We ran HSE06 on Cd_In (site 3 of 4) in AlGa2In4P7 [No. 160] (1 in 12) (remark: doubtful) and found that its calculated max. energy gap near EF is 1.347 eV.
As measured, In0.5Al0.5N (alloy, wurtzite, P63mc) has an optical gap of 2.56 eV (film, sputtered on sapphire, degenerate n-type 10^20-10^21 cm-3, Burstein-Moss shifted). We ran DSH on ordered In0.5Al0.5N [No. 8] and found that its calculated max. energy gap near EF is 2.896 eV and its calculated energy gap between occupied and unoccupied states is 2.896 eV.
In experiments on undoped As2In3P (alloy, F-43m), the band gap is 0.7 eV (0 K, transmission edge and photoluminescence). We ran HSE06 on neutral In_i in As2In3P [No. 8] (36-atom cell) and found that its calculated max. energy gap near EF is 0.341 eV and its calculated energy gap between occupied and unoccupied states is 0.000 eV.
Measurements on undoped Cu3V2O8 (P-1) find a band gap of 2.18 eV (powder, diffuse reflectance). When Ru_V in beta-copper(II) orthovanadate (1 in 4) is calculated with SOGGA11 (remark: not the ground state; doubtful: the moment doesn't fit the electron count, so bands are partly filled on this k-mesh), the calculated max. energy gap near EF is 0.690 eV and the calculated energy gap between occupied and unoccupied states is 0.000 eV.